DFT results

SiC in P-6m2; GFN1-xTB (tight binding); atomic volume 11.7 A^3/atom [measured: SiC (R3m): volume 10.36 Å³/atom (diffraction)]
hcp Cd in P63/mmc, +0.75% biaxial strain in the (10-10) plane; RPBE+D3 (remark: doubtful); D(E) averaged from about 0.2 eV below to about 0.2 eV above EF 0.304 states/eV per atom; E_strain 0.182 meV/atom